Cu9Ti2O6(B2O5)2(BO3)2 (P-1): theory against experiment

### Volume
| source | value | notes |
|---|---|---|
| r2SCAN+U | 10.95 Å³/atom | calculated |
| DFT (r2SCAN) | 11.02 Å³/atom | calculated |
| experiment | 10.87 Å³/atom | diffraction |